Computed values

Calculations on KCuSi10O21 in P2/c with r2SCAN+rVV10 yield an atomic volume of 13.4 Å³/atom. With r2SCAN+rVV10, we obtain for Zr<sub>2</sub>SeS<sub>3</sub> in R-3m an atomic volume of 24.0 Å³/atom. With r2SCAN+rVV10, we obtain for PbSn<sub>3</sub>Te<sub>4</sub> in Pm-3m an atomic volume of 32.4 Å³/atom. Calculations on CsKSi2 in P23 with r2SCAN yield an atomic volume of 35.5 Å³/atom. With r2SCAN, we obtain for Co<sub>3</sub>SeS<sub>5</sub> in P2<sub>1</sub> an atomic volume of 14.6 Å³/atom. Calculations on InGaN<sub>2</sub> in P-4m2 with r2SCAN yield an atomic volume of 13.4 Å³/atom. With HSE06, we obtain for CaNi2O4 in Fddd an atomic volume of 10.8 Å³/atom. Calculations on Cr<sub>3</sub>Ir<sub>2</sub>Au<sub>2</sub> in I4/mmm with PBEsol yield an atomic volume of 14.1 Å³/atom. Calculations on Ag<sub>15</sub>Cd<sub>8</sub>GaGe<sub>8</sub>S<sub>32</sub> in P1 with r2SCANh yield an atomic volume of 23.1 Å³/atom. With r2SCAN, we obtain for Ti<sub>3</sub>C<sub>2</sub>Bi<sub>2</sub> in R-3m an atomic volume of 17.2 Å³/atom. With r2SCAN+rVV10, we obtain for MgTe in P42/mnm an atomic volume of 34.8 Å³/atom. Experimentally, MgTe (P63mc) has a volume of 33.00 Å³/atom (diffraction). With r2SCAN, we obtain for beta-OsP<sub>4</sub> an atomic volume of 15.7 Å³/atom. With r2SCAN+rVV10, we obtain for GdBi<sub>7</sub>MnGe<sub>7</sub>Te<sub>20</sub> in Cm an atomic volume of 31.2 Å³/atom. Calculations on La2Co14B in P42/mnm with r2SCAN yield an atomic volume of 13.1 Å³/atom. With r2SCAN+rVV10, we obtain for CsKAgNbS4 in Fdd2 an atomic volume of 29.6 Å³/atom. Calculations on KWO3F in P21/m with r2SCAN yield an atomic volume of 16.0 Å³/atom.